DFT results

inverse Heusler Fe2CoSi (F-43m); OFR2; net spin moment: 1.25 μB per atom; vs experiment: saturation moment per atom = 1.22 μB (polycrystal, 5 K, SQUID magnetometry at 5 T)
Ta4AlC3 MAX phase; revTPSS (remark: without LO-TO splitting); ω_max(Γ): 727 cm-1; vs experiment: highest zone-centre phonon = 685 cm⁻¹ (α, highest Raman-active mode, E1g, Raman spectroscopy)
rutile-type nickel(II) fluoride; PET-OMATPES (a learned potential that was trained on r2SCAN), at its own relaxed structure and not DFT's; enthalpy of formation: -2.25 eV atom⁻¹; vs experiment: formation enthalpy = -667 kJ/mol (298 K)
scheelite LLF; RPBE; a-axis length: 5.275 angstrom; lattice constant c: 10.819 angstrom; vs experiment: a = 5.126, c = 10.53 Å (scheelite, single crystal)
HgF (I4/mmm); DFT-PBE; a-axis length: 3.896 angstrom; lattice constant c: 10.899 angstrom; vs experiment: a = 3.67, c = 10.9 Å (D3_1 type)
Ba5Nb4O15 (P-3m1); revPBE; cell volume per atom: 15.1 Å³ per atom; vs experiment: volume = 14.28 Å³/atom (298 K, diffraction)
C15 ZrCo2 (Fd-3m); DFT (LDA); spin magnetic moment of Zr: 0.00 Bohr magnetons; spin magnetic moment of Co: 0.00 Bohr magnetons
nickel (Ni); DFT-PBEsol; spin magnetic moment of Ni: 0.67 Bohr magnetons; vs experiment: ordered moment = 0.6 μB (for Ni, reduced to saturation at 0 K)